| crystal | symmetry | system | method | remark | result | expt. |
|---|---|---|---|---|---|---|
| D022 TaAl3 | I4/mmm, tetragonal | - | PBEsol | - | volume per atom 15.6 A^3/atom | volume = 15.75 Å³/atom (293 K, diffraction) |
| TaW2Mo | Pmmm, orthorhombic | - | EAM (force field) | - | B_0 262 GPa | - |
| TaMo2CN2 | P-6m2, hexagonal | - | r2SCAN | - | E_form -0.70 eV/atom | - |
| NbWMo2 | Cmmm, orthorhombic | - | revTPSS | - | mean density of states in a window of roughly ±0.2 eV centred on E_F 0.448 states/eV per atom; mean carrier speed at the Fermi energy 7.516 10⁵ m/s | - |
| wurtzite SiC | - | +1.6% biaxial strain in the (0001) plane | GFN1-xTB (tight binding) | - | strain energy 8.601 meV/atom; half-trace of the in-plane stress tensor (compression negative) 7.426 GPa | - |
| YRh3Ga | Pm-3m, cubic | - | MS2 | - | mean density of states in a window of roughly ±0.2 eV centred on E_F 0.926 states/eV per atom | - |
| delafossite CuRhO2 | - | -0.8% biaxial strain in the (0001) plane | HSE06 | - | calculated direct band gap 2.961 eV | - |
| Ti6AlInC2 | Fm-3m, cubic | - | PBEsol | - | E_form -0.64 eV/atom | - |
| Pt | Fm-3m, cubic | - | SCAN | - | calculated energy gap 0.00 eV | band gap = 0 eV (a metal, no gap) |
| ZnCd3Te4 | P-43m, cubic | - | PBE0 | doubtful: it includes the strain energy of another functional's geometry | ΔH_mix relative to CdTe (F-43m) and ZnTe (F-43m) 6.637 meV/atom | - |
| Mo | Im-3m, cubic | +1.5% shear strain between [001] and [110] | r2SCAN | - | resistivity ρ at 300 K 5.4 μΩ cm | unstrained Mo (Im-3m): resistivity = 5.2 μΩ cm (293 K) |
| rock-salt NaCl | Fm-3m, cubic | at 4 GPa | PBE | - | volume per atom 20.4 A^3/atom | NaCl (Fm-3m) at ambient pressure: volume = 22.19 Å³/atom (diffraction) |
| rock-salt TiC | Fm-3m, cubic | -1.5% uniaxial strain along [111], other dimensions held | r2SCAN | - | bulk resistivity × MFP, c direction 20.99 10⁻¹⁶ Ω m²; strain energy 3.608 meV/atom; uniaxial stress (tension positive) -7.740 GPa | - |
| AlB2-type VB2 | - | at 5 GPa | PBEsol | - | resistivity ρ at 300 K 7.0 μΩ cm | VB2 (AlB2 type, P6/mmm) at ambient pressure: resistivity = 16 μΩ cm (293 K) |
| La4P3Te | Pm-3m, cubic | - | PBEsol | - | volume per atom 28.2 A^3/atom | - |
| ThCr2Si2-type BaPd2As2 | I4/mmm | - | r2SCAN | - | volume per atom 21.4 A^3/atom | - |